Q: What does PBEsol+DMFT give for Co2Pd4Ni3 in C2/m?
A: The long-time d-shell moment in the paramagnet (maximum over sites) is 1.620 μ_B, the highest instantaneous on-site magnetic moment of the d electrons is 1.901 μ_B and the quasiparticle mass enhancement is 3.503.

Q: What does DFT-r2SCAN give for trigonal MoPbF₆ in P312?
A: The hole effective mass (harmonic mean over directions) is 2.290 m_e, the highest spin moment of any atom is 1.714 μ_B and the structural energy difference relative to the R3̄m form is -16.18 meV/atom.

Task: estimate the DFT-r2SCAN result for cubic ordered Zr₀.₇₅Ti₀.₂₅O₂ in P4̄3m (-2.4% (001) biaxial strain).
Answer: strain energy 18.73 meV/atom and direction-averaged in-plane stress σ_ip (positive for tension) -11.56 GPa

Task: estimate the GAM result for In5AlP6 in C2/m (remark: doubtful: this method may have relaxed the cell to another structure than the given one).
Answer: average DOS within approximately ±0.4 eV of the Fermi level 0.296 states/eV per atom

Task: estimate the TM result for Zr3InN2 in P63/mmc (remark: doubtful: it includes the strain energy of another functional's geometry).
Answer: E_form -1.41 eV atom⁻¹

Q: What does revPBE0 give for LaNiO6Br in P312 (spins parallel)?
A: The magnetic moment per atom is 0.22 μ_B/atom.

Q: What does MACE-MPA-0 (machine-learned potential) give for tetragonal BeHg₂Te₃ in I4/mmm?
A: The lowest optical-branch frequency at the BZ center (negative for an imaginary mode) is -313.7 cm-1.

Task: estimate the MS-B86bl result for rhombohedral MgCaPH in R3̄m.
Answer: hole effective mass (harmonic mean over directions) 0.442 m_e

Q: What does DFT-HSE06 give for rhombohedral Mn₃Y₅Sb₈ in R3̄m?
A: The calculated VBM–CBM gap is 0.00 eV.

Q: What does DFT-PBEsol give for FeSi-type chromium monosilicide (+3% (110) biaxial strain)?
A: The strain energy is 27.57 meV/atom and the direction-averaged in-plane stress σ_ip (positive for tension) is 11.81 GPa.

Task: estimate the DFT-PBEsol result for rhombohedral In₄Ti₇ in R3̄m (under uniaxial strain of -0.5% in the [0001] direction) (remark: doubtful).
Answer: magnetic moment per atom 0.00 μ_B/atom

Task: estimate the DFT-r2SCAN result for trigonal SnSi₅ in P3̄m1.
Answer: calculated VBM–CBM gap 0.00 eV

Task: estimate the HSE06+D3(BJ) result for rhombohedral iridium dioxide in R3̄m.
Answer: average v_F 3.743 10⁵ m/s

Task: estimate the PET-MAD-S 1.6 (machine-learned potential) result for α-chromium metal (+1% (001) biaxial strain).
Answer: atomic volume 11.7 Å^3/atom
Experimentally, unstrained Cr (Im-3m) has a volume of 11.99 Å³/atom (diffraction).

Q: What does PBEsol+DMFT give for PdSe2 in P63/mmc?
A: The long-time d-shell moment in the paramagnet (maximum over sites) is 0.046 μ_B, the highest instantaneous on-site magnetic moment of the d electrons is 0.922 μ_B and the quasiparticle mass enhancement is 1.037.

Task: estimate the DFT-PBEsol result for cubic SnIrMnTi in F4̄3m.
Answer: compression modulus 221 GPa

Task: estimate the SevenNet-0+D3(BJ) (machine-learned potential) result for triclinic HgZnCd₄Se₆ in P1.
Answer: atomic volume 27.8 Å^3/atom

Q: What does DFT-PBEsol give for rhombohedral NpB₂C in R3̄m?
A: The atomic volume is 10.7 Å^3/atom.

Q: What does MACE-MPA-0 (machine-learned potential) give for cubic Ti₂LaKO₆ in Fm3̄m?
A: The lowest optical-branch frequency at the BZ center (negative for an imaginary mode) is -159.2 cm-1.

Q: What does DFT-r2SCAN give for rhombohedral Pb₄Ir₃ in R3̄m?
A: The E_form is 0.16 eV atom⁻¹.

Q: What does SCAN+rVV10 give for tetragonal In₅FeYb in P4/mmm (remark: not the ground state; doubtful: it includes the strain energy of another functional's geometry)?
A: The E_form is -0.31 eV atom⁻¹.

Q: What does optB88-vdW give for rhombohedral Sn₄CuPd₂ in R3̄m (+3% biaxial strain parallel to (112̄0), zero out-of-plane strain)?
A: The average DOS within approximately ±0.2 eV of the Fermi level is 0.406 states/eV per atom.

Task: estimate the mBJ result for monoclinic AlWSe₄ in C2/m.
Answer: calculated VBM–CBM gap 0.00 eV

Q: What does r2SCAN+rVV10 give for hexagonal Bi₂ZnHf₆ in P6̄2m?
A: The E_form is -0.26 eV atom⁻¹.

Q: What does DFT-HSE06 give for monoclinic Y₄AsN₂Se in P2/m?
A: The compression modulus is 117 GPa.

Task: estimate the DFT-PBEsol result for monoclinic Ge₃Si₂C in Cm.
Answer: atomic volume 17.6 Å^3/atom

Task: estimate the DFT-PBEsol result for tetragonal Pt₇Ti in I4/mmm.
Answer: atomic volume 14.9 Å^3/atom

Task: estimate the DFT-PBEsol result for hexagonal PdFeS₂ in P6̄m2 (under uniaxial strain of -2% in the [0001] direction) (remark: doubtful).
Answer: unit-cell edge length c 7.123 Å, shortest S–neighbor distance in the first coordination shell 2.219 Å and maximum first-shell bond length around sulfur 2.230 Å

Q: What does DFT-PBEsol give for Co3PtPd3Al in C2/c?
A: The atomic volume is 13.1 Å^3/atom.

Q: What does DFT-PBEsol give for tetragonal Al₂V in I4/mmm (remark: not the ground state)?
A: The average DOS within approximately ±0.2 eV of the Fermi level is 0.962 states/eV per atom, the average v_F is 2.702 10⁵ m/s, the spin polarization around the Fermi energy is 23.29 % and the highest spin moment of any atom is 0.507 μ_B.

Q: What does DFT-HSE06 give for monoclinic C₅FeO₅ in C2/c (remark: doubtful: it includes the strain energy of another functional's geometry)?
A: The E_form is -0.63 eV atom⁻¹.

Task: estimate the RS-DDH result for rhombohedral TiLa₂SrO₆ in R3̄.
Answer: calculated E_g^dir 5.307 eV